With PBEsol0, we obtain for calcium indium sulfide (I422) a theoretical smallest direct gap of 3.807 eV. Experiment gives CaIn2S4 (Fd-3m) an optical gap of 2.03 eV (powder, direct, hydrothermal microspheres, UV-Vis DRS Tauc plot).

With GGA-PBEsol, we obtain for V4AuAlC2 (P-6m2) an incompressibility of 200 GPa.

Calculations on C4HN5 (P2_1/c) (P = 2 GPa) with r2SCAN+D3(BJ) yield a length of lattice vector a of 5.872 Å, a lattice constant b of 10.17 Å, a lattice parameter c of 7.413 Å, a crystal density of 1.789 g/cc, a mean nearest-neighbor separation of 1.195 Å and a shortest C–neighbor distance in the first coordination shell of 1.153 Å. In experiments on C4HN5 (P21/c), a = 6.016, b = 11.217, c = 7.562 Å (single crystal, 200 K, single-crystal X-ray diffraction, on the paper's own axes).

Calculations on AgAuPt6 (P4/mmm) (+3% biaxial strain in (001), no Poisson relaxation) with r2SCAN-L yield a theoretical bandgap of 0.0 eV.

Calculations on Cd3PbSeTe3 (Pmm2) ((001) biaxial strain, ε = +0.5%) with HSE06 yield a length of lattice vector a of 4.734 Å, a lattice constant b of 9.299 Å, a lattice parameter c of 6.658 Å, a crystal density of 5.701 g/cc, a mean nearest-neighbor separation of 2.798 Å and a shortest Se–neighbor distance in the first coordination shell of 2.695 Å.

Calculations on CuRhTi6 (Pmmm) with GGA-PBEsol yield an average DOS within approximately ±0.4 eV of the Fermi level of 1.143 states/eV per atom and a ΔE vs. I4/mmm order of 11.90 meV/atom.

Calculations on Ca3F18GeSn2 (R32) (at the lattice parameters of Sr3Sn2GeF18) with GGA-PBEsol yield an absorption edge at α = 10 μm⁻¹ of 6.231 eV, a reflectance (589 nm) of 3.388 %, an optical constant n at 589 nm of 1.451, a 589 nm extinction coefficient of 0.000, an optical constant n at 193 nm of 1.698 and a 193 nm extinction coefficient of 0.241.

With PET-OMat-S (machine-learned potential), we obtain for CoGa2O6Sr2 (C2/m) a volume of 14 Å³ per atom.

Calculations on ordered Sn0.8Ge0.2Te (I4) ((001) biaxial strain, ε = +3%) with HSE06 yield a theoretical bandgap of 0.9 eV.

Calculations on RbNaMnH6 (F-43m) with rSCAN (remark: doubtful: it includes the strain energy of another functional's geometry) yield an E_f of -0.2 eV per atom.

With HSE06, we obtain for C6Nb2Si3W (P3m1) (-1% axial strain in the [1-100] direction) an average DOS within approximately ±0.4 eV of the Fermi level of 0.204 states/eV per atom.

Calculations on Mn2Pd5Si (Pbam) with vdW-DF2 (remark: not the ground state) yield a total magnetic moment per atom of 1.2 μB/atom.

Calculations on C12H14Cl2N2O8 (P-1) (at 4.5 GPa) with HISS yield a theoretical bandgap of 5.1 eV.

Calculations on ordered Cd0.5Zn0.5S0.25Te0.75 (R3m) with GGA-PBEsol yield an E_f of -0.4 eV per atom.

With r²SCAN, we obtain for DyHO2 (P2_1/m) a maximum spin magnetic moment on a single atom of 4.849 μB. Experiment gives it an ordered moment of 9.4 μB (monoclinic, for Dy, 4.2 K).

Calculations on MoNi3Si5 (P3m1) with PET-OMat-S (machine-learned potential) yield a volume of 14 Å³ per atom.